First-principles data

PBEsol predicts that cubic zirconium carbide (Fm-3m) (at the lattice parameters of NbC) (remark: without LO-TO splitting) has a top optical phonon of 571 cm⁻¹. When unstrained MoN (P63mc) is measured, the volume is 10.01 Å³/atom (diffraction). PBE predicts that NiAs-type MoN (P63/mmc) (+1.5% uniaxial strain along [1-100]) has a volume of 10.1 Å³ per atom. PBE predicts that rhombohedral MgZn5O6 (R3) (biaxial ε∥ = +2%, (0001) plane) has a lattice constant a of 5.808 Å, a lattice constant c of 15.54 Å, a density of 4.907 g/cm³, a mean distance to the nearest neighbour of 2.013 Å, a shortest distance from O to its first shell of neighbours of 2.001 Å and a longest distance from O to its first shell of neighbours of 2.035 Å. r2SCAN gives L21 MnAu2Al a lowest optical phonon at the zone centre (negative if imaginary) of 80.39 cm⁻¹. PBEsol gives cubic manganese monosilicide (P2_13) (at the lattice parameters of MnGe) (remark: doubtful) a density of states within about 0.2 eV of the Fermi level of 0.784 states/eV per atom. r2SCAN predicts that trigonal titanium orthosilicate (P-3m1) has a lattice constant a of 5.424 Å, a lattice constant c of 9.501 Å, a density of 1.920 g/cm³ and a mean distance to the nearest neighbour of 1.686 Å. r2SCAN gives orthorhombic In3Ga2AlSb6 (C222) (remark: without LO-TO splitting) a top optical phonon of 300 cm⁻¹. MACE-MPA-0 (machine-learned potential) gives tetragonal RhPtCd4 (I4/mmm) an energy of formation of -0.26 eV per atom. PBE gives cubic PbSiGe2 (F-43m) a volume of 27.3 Å³ per atom. PBE gives orthorhombic ordered Hf0.25Ti0.75O2 (Immm) a longest distance from Hf to its first shell of neighbours of 2.083 Å. PBE predicts that tetragonal HfVO4 (P4/mmm) has a density of states within about 0.2 eV of the Fermi level of 0.288 states/eV per atom, a spin polarisation near the Fermi level of 100 % and a largest spin moment on one atom of 1.241 μB. PBEsol gives rhombohedral ordered Mg0.5Cd0.25Zn0.25O (R-3m) (remark: without LO-TO splitting) a top optical phonon of 598 cm⁻¹. Measurements on HfO2 (monoclinic, P21/c) find a smallest direct gap of 5.61 eV (powder, 300 K, diffuse reflectance). PBE gives cubic hafnium oxide a calculated smallest direct gap of 3.798 eV. PET-MAD-S 1.6 (machine-learned potential) gives BeReN2 (P63/mmc) an energy of formation of -0.24 eV per atom. PBE predicts that orthorhombic In3PSb2 (Cmmm) (remark: doubtful: the cell's symmetry or starting geometry may have kept it from a lower structure) has a volume of 26.7 Å³ per atom. MACE-MPA-0 (machine-learned potential) predicts that tetragonal Sc4CuAgAl2 (P4/mmm) (biaxial ε∥ = -1%, (001) plane) has an energy relative to the unstrained cell of 1.086 meV/atom and a mean in-plane stress, positive in tension of -0.877 GPa.